Ir$_{3}$AgCu$_{4}$Al$_{8}$ in Cm, +1% (100) biaxial strain
functional: GGA-PBE
calculated band gap: 0.00 eV

MgZnO2 in R-3m, +2.4% biaxial strain in the (0001) plane, other dimensions held
functional: GGA-PBEsol
calculated band gap: 2.27 eV
measured: Mg0.5Zn0.5O (alloy): band gap 4.5 eV (film, metastable solid solution)

Ni3Si in Pm-3m, at 10 GPa
functional: WC
calculated band gap: 0.00 eV
measured: Ni3Si (Pm-3m) at ambient pressure: band gap 0 eV (metallic, no gap)

TlRbSn2I6 in P4/mmm
functional: HSE06 hybrid DFT
calculated band gap: 0.95 eV

H$_{2}$CdSnO$_{4}$ in Pm
functional: GW (G₀W₀@PBE)
calculated band gap: 2.63 eV

Y$_{2}$Se$_{2}$Te in I$\bar{4}$m2
functional: PBE0@PBE
calculated band gap: 2.09 eV

AgCrSe$_{2}$ in R3m
functional: PBE0
calculated band gap: 1.58 eV
measured: band gap 0.5 eV (ordered layered phase, single crystal, optical conductivity from reflectivity)

paraelectric LiTaO$_{3}$
functional: HSE06@PBE
remark: doubtful: the step to a band edge, which was taken from another method's bands, may not hold here
calculated band gap: 5.18 eV
measured: LiTaO3 (R3c): band gap 4.8 eV

Sn$_{4}$Si in R$\bar{3}$m
functional: HSE06 hybrid DFT
calculated band gap: 0.00 eV

MgScSe$_{2}$I in P2/m, lattice parameters set to MgAlSe$_{2}$I values
functional: B3LYP
calculated band gap: 2.39 eV

CdZnW$_{2}$O$_{8}$ in P2
functional: rSCAN
calculated band gap: 3.00 eV

Ga$_{3}$P$_{2}$As in P3m1, +3% shear, axes [11$\bar{2}$0] and [0001]
functional: HSE06@PBE
calculated band gap: 1.88 eV

CaBrCl in P2/m
functional: GGA-PBE
calculated band gap: 4.80 eV

Cd$_{2}$SSe in P4/mmm, pressurized to 2 GPa
functional: GGA-PBE
calculated band gap: 0.00 eV

hexagonal perovskite RbNiCl$_{3}$, -3% equibiaxial strain in (0001), other strain components zero
functional: GGA-PBEsol
calculated band gap: 0.70 eV

double perovskite Sr$_{2}$AlSbO$_{6}$
functional: r2SCAN meta-GGA
calculated band gap: 3.02 eV

BaCdSe$_{2}$ in R$\bar{3}$m, pressurized to 6 GPa
functional: GGA-PBEsol
calculated band gap: 1.29 eV

RuNi$_{3}$CuAl$_{5}$ in P4mm, +3.6% shear, axes [100] and [001]
functional: GGA-PBEsol
calculated band gap: 0.00 eV

B1 ZnO, +1.6% (001) biaxial strain
functional: HSE06@PBE
calculated band gap: 2.55 eV
measured: unstrained ZnO (wurtzite, P63mc): band gap 3.2 eV

La$_{2}$LuNbO$_{7}$ in Ama2
functional: HSE06@PBE
calculated band gap: 4.98 eV

MgAlSi in P4/nmm, lattice parameters set to NaAlSi values
functional: r2SCAN meta-GGA
calculated band gap: 0.00 eV

hexagonal CdS
functional: HSE06@PBE
calculated band gap: 1.99 eV
measured: band gap 2.42 eV (bulk)

In$_{2}$AlGaO$_{6}$ in R3, +2.4% (0001) biaxial strain
functional: r2SCAN0
calculated band gap: 4.59 eV

CuGaSTe in R3m, uniaxial [0001] strain of -2%
functional: r2SCAN+rVV10
calculated band gap: 0.31 eV